AuCuSn2 (P312), (11-20) surface, 7.3 Å film; DFT (PBEsol); work function 4.3 eV
rhombohedral GeIn2Te4 (#160), ultrathin sheet, 1 monolayer; DFT-LDA (remark: doubtful); work function 5.3 eV
(111) cubic YSn3 surface, 5.4 Å thick film; r2SCAN meta-GGA; work function 4.0 eV
(110) zinc blende TlBi surface, 12.4 Å thick film; DFT (PBE); work function 4.2 eV
(001) monoclinic CoNiSi2 surface (#4), 4.5 Å thick film; r2SCAN meta-GGA; work function 4.8 eV
(100) monoclinic Hf4ZrC5 surface (#12), 14.1 Å thick film; DFT (PBEsol); work function 3.8 eV
ScInN2, film, in (010) orientation,, slab thickness ca. 8 Å, Miller indices {110} in the underlying cubic lattice, Ga substitution at the outermost Sc positions; DFT (PBEsol); work function 4.9 eV
Rh (Fm-3m), (110) surface, 8.0 Å film; DFT (PBE); work function 4.5 eV; vs expt.: work function 4.8 eV ((110) face)
SrPdPtAs2 (P4/nmm), (110) surface, 6.6 Å film; DFT (PBE); work function 3.9 eV
(100) monoclinic W3Mo2 surface (#12), 6.4 Å thick film; DFT (PBE); work function 4.3 eV
(11-20) hexagonal CoCu surface (#187), 4.9 Å thick film; DFT (PBEsol); work function 4.5 eV
beta-LiAl (Fd-3m), (110) surface, 20.2 Å film; DFT (PBE); work function 4.0 eV
orthorhombic WMoTe4 (#31), ultrathin sheet, 1 monolayer; r²SCAN+SOC; work function 4.5 eV
BiFeO3 (R3c), (11-20) surface, 8.2 Å film; DFT (PBEsol) (remark: not the ground state); work function 4.7 eV; vs expt.: BiFeO3 (R3c): work function 4.8 eV
CrSiTe3, neutral Si-on-Cr antisite in a sheet, 30-atom cell; DFT-LDA; work function 4.8 eV
orthorhombic TiMoTe4 (#31), ultrathin sheet, 2-layer-thick film; DFT-LDA (remark: doubtful); work function 5.2 eV
(001) MnP-type nickel monosilicide surface, 11.0 Å thick film; r2SCAN meta-GGA; work function 4.5 eV; vs expt.: NiSi (Pnma): work function 4.82 eV
Ag (metallic silver), film, in (111) orientation,, thickness: approx. 10 Å; r2SCAN meta-GGA; work function 4.4 eV
MgIn, film, in (110) orientation,, slab thickness ca. 9 Å, Miller indices {100} in the underlying cubic lattice, Ag substitution at the outermost In positions; DFT (PBEsol); work function 3.6 eV
monoclinic TaSnSe4 (#10), ultrathin sheet, 2-layer-thick film; r²SCAN+rVV10; work function 5.4 eV
(10-10) hexagonal HfNi2Sb surface (#194), 10.8 Å thick film; r2SCAN meta-GGA; work function 3.8 eV
SrPtGe3 (I4mm), (100) surface, 4.5 Å film; DFT-LDA; work function 4.3 eV
(110) orthorhombic Fe2CoNiB2 surface (#42), 3.6 Å thick film; DFT (PBE); work function 4.2 eV
(10-10) α-zirconium surface (#194), 11.0 Å thick film; DFT (PBEsol); work function 3.9 eV; vs expt.: Zr (P63/mmc): work function 4.13 eV (thermionic emission)